First-principles data

Compound, Space group, Case, measured, Theory, Result
RaSr2Pb6As6, P-31m, -, -, r2SCAN meta-GGA, electron effective mass m* 0.32 m0
V3RuNi3Si5, "R3m, no. 160", -, -, DFT (PBEsol), mean atomic volume 14 Å3/atom
ordered MgSn0.5Si0.5As2, "I-4, no. 82", +1% equibiaxial strain in (100), -, r2SCAN meta-GGA, electron effective mass m* 0.13 m0
Ni2GeSi, P21/m, "+2% biaxial strain in the (001) plane, other dimensions held", -, r2SCAN meta-GGA, average nearest-neighbor distance ⟨dNN⟩ 2.314 Å; shortest Si–neighbor distance in the first coordination shell 2.283 Å; distance from Si to its farthest first-shell neighbor 2.438 Å
Sr2UMnO6, "Fm-3m, no. 225", -, -, PBEsol+U, net magnetization 0.5 μ_B/atom
Ta2MnRu, P4/mmm, -, -, PET-OMat-S (machine-learned potential), formation enthalpy -0.3 eV/atom
LuVO3, "Pnma, no. 62", -, "ordered moment = 1.18 μB (distorted perovskite, for V, 4.2 K, neutron diffraction)", DFT (PBEsol), density of states within about 0.4 eV of the Fermi energy 0.477 states/eV per atom; spin polarisation in the vicinity of the Fermi level 98.47 %; maximum local spin moment 1.780 μ_B
C18H10Cl2, P-1, at 2 GPa, "C18H10Cl2 (P-1): a = 3.861, b = 8.664, c = 19.686 Å (single crystal, 293 K, single-crystal X-ray diffraction, on the paper's own axes)", HSE06+D3, a-axis length 3.630 Å; b-axis length 8.315 Å; unit-cell edge length c 19.09 Å; density ρ 1.733 g cm⁻³; average nearest-neighbor distance ⟨dNN⟩ 1.205 Å; shortest Cl–neighbor distance in the first coordination shell 1.711 Å